First-principles data

tetragonal CaCuAl [I4/mmm, #139] by mBEEF → formation energy per atom -0.29 eV atom⁻¹
cubic Au₃VTe₄ [P-43m, #215] by AK13 (remark: doubtful) → conduction-band effective mass 1.51 m_e
orthorhombic In₄AlP₄Sb [Imm2, #44] by PET-OMAD-S (machine-learned potential) (remark: without LO-TO splitting) → highest optical phonon frequency at Γ 389 1/cm
monoclinic Sc₂Te₂O₆ClF [Pm, #6] by HSEsol → computed smallest valence-to-conduction band gap at the same k-point 4.729 eV
trigonal CsCaLaCl₆ [P312, #149] by DFT-r2SCAN → computed Eg 5.33 eV
monoclinic Hf₅Zr₃S₄ [Cm, #8] by optPBE-vdW → volume 20.0 Å^3/atom
trigonal CaCo₂O₆ [P-31m, #162], uniaxial [11-20] strain of +2.25% by r²SCAN+rVV10 → net magnetic moment μ 0.44 μ_B/atom
TaPt2Ni [I-4m2] by DFT-HSE06 (remark: without LO-TO splitting) → highest optical phonon frequency at Γ 209 1/cm
tetragonal Ti₄CuGa [I422, #97] by WC → electronic density of states near the Fermi level (within about 0.2 eV) 1.359 states/eV per atom
monoclinic Ba₂CuNiO₄ [C2/m, #12], biaxially strained by -3% in the (001) plane by LDA+U → net magnetic moment μ 0.12 μ_B/atom
LiHf2N3 [P-3m1] by DFT-HSE06 → computed Eg 2.91 eV
monoclinic HfTiRuPtSb₂ [Cc, #9], uniaxial [010] strain of +2.4% by DFT-r2SCAN → longest Ti bond length in the first coordination shell 3.250 Å, mean strain normal to the load axis -0.697 %
monoclinic AgCuGa [Cc, #9] by PET-OMat-S (machine-learned potential) → lowest optical phonon frequency at Γ (imaginary shown as negative) 56.57 1/cm
tetragonal LuBi₂O₄Cl [P4/mmm, #123] by r²SCAN+D3(BJ)-ATM → volume 16.2 Å^3/atom [observed: volume = 16.18 Å³/atom (diffraction)]
trigonal RbHgGaF₆ [P312, #149] by DFT-r2SCAN → computed Eg 3.78 eV
Na2YSbTe4 [P2/m] by MS2 (remark: doubtful: it includes the strain energy of another functional's geometry) → formation energy per atom -0.94 eV atom⁻¹